DFT results

[PET-OMAD-S (machine-learned potential)] YAg2 (space group No. 139): volume per atom = 20.5 Å^3/atom
[DFT-r2SCAN] lead telluride (space group No. 194): volume per atom = 35.4 Å^3/atom [expt.: PbTe (Fm-3m): volume = 33.36 Å³/atom (120 K, diffraction)]
[mBEEF] hexagonal cobalt(II) sulfide: volume per atom = 12.3 Å^3/atom [expt.: volume = 12.66 Å³/atom (diffraction)]
[SG4] SrPd7 (space group No. 225): volume per atom = 16.0 Å^3/atom
[GAM] PbSnSe2 (space group P4/nmm): volume per atom = 32.8 Å^3/atom
[DFT-PBEsol] Ta2V2W3 (space group No. 166): volume per atom = 15.4 Å^3/atom
[DFT-HSE06] GaAs (space group P63/mmc): volume per atom = 19.0 Å^3/atom [expt.: GaAs (F-43m): volume = 22.59 Å³/atom (diffraction)]
[DFT-r2SCAN] Sr2LaTaSe6 (space group R-3): volume per atom = 30.1 Å^3/atom
[DFT-r2SCAN] AlB2-type scandium diboride (space group No. 191), -0.8% biaxial strain in the (0001) plane: volume per atom = 9.9 Å^3/atom [expt.: unstrained ScB2 (P6/mmm): volume = 10.08 Å³/atom (diffraction)]
[MACE-MPA-0 (machine-learned potential)] RuNi8 (space group No. 139): volume per atom = 11.3 Å^3/atom
[vdW-DF-C09] bismuth sulfochloride (space group No. 11): volume per atom = 27.5 Å^3/atom [expt.: BiSCl (Pnma): volume = 25.79 Å³/atom (diffraction)]
[MACE-MPA-0 (machine-learned potential)] Sr2Sc (space group No. 139): volume per atom = 41.5 Å^3/atom
[PET-OMAD-S (machine-learned potential)] Ca4SiGe (space group No. 166): volume per atom = 29.8 Å^3/atom
[OFR2] Nb2Ru (space group No. 140): volume per atom = 17.0 Å^3/atom
[N12] SnHfSi2O8 (space group No. 10): volume per atom = 9.8 Å^3/atom
[DFT-PBEsol] B1 indium nitride: volume per atom = 12.6 Å^3/atom [expt.: InN (P63mc): volume = 15.39 Å³/atom (diffraction)]
[PET-OMat-S (machine-learned potential)] Mn2IrGe (space group No. 123): volume per atom = 13.4 Å^3/atom
[SG4] ZrTiAg2In2 (space group No. 115): volume per atom = 21.2 Å^3/atom
[PET-OMAD-S (machine-learned potential)] GeSi3O8 (space group No. 12): volume per atom = 8.2 Å^3/atom
[PET-OMAD-S (machine-learned potential)] TiSi2O6 (space group No. 5): volume per atom = 14.9 Å^3/atom
[PET-OMAD-S (machine-learned potential)] AgAu (space group No. 51): volume per atom = 16.8 Å^3/atom
[r²SCAN+D3(BJ)] Rb2SO2F4 (space group No. 139): volume per atom = 16.2 Å^3/atom
[rVV10] Au2Se2BrCl (space group No. 1): volume per atom = 27.7 Å^3/atom
[DFT-r2SCAN] LiRbNa2Se2 (space group P4mm): volume per atom = 28.0 Å^3/atom
[DFT-HSE06] Hg3Cu (space group No. 139): volume per atom = 20.2 Å^3/atom
[r²SCAN+rVV10] BaNiPF (space group P4/nmm): volume per atom = 18.4 Å^3/atom
[GFN1-xTB (tight binding)] Sn3SiGe4 (space group No. 25): volume per atom = 27.0 Å^3/atom
[DFT-PBEsol] BaZn2Al (space group R-3m): volume per atom = 24.2 Å^3/atom
[DFT-r2SCAN] CaPd2Sn (space group No. 123): volume per atom = 19.1 Å^3/atom
[PET-OMat-S (machine-learned potential)] MgZn4S3Te2 (space group No. 44): volume per atom = 24.4 Å^3/atom
[DFT-PBEsol] AlVO4 (space group F-43m), at 4.5 GPa: volume per atom = 20.3 Å^3/atom
[DFT-r2SCAN] In2Ga2PSb3 (space group No. 8): volume per atom = 29.5 Å^3/atom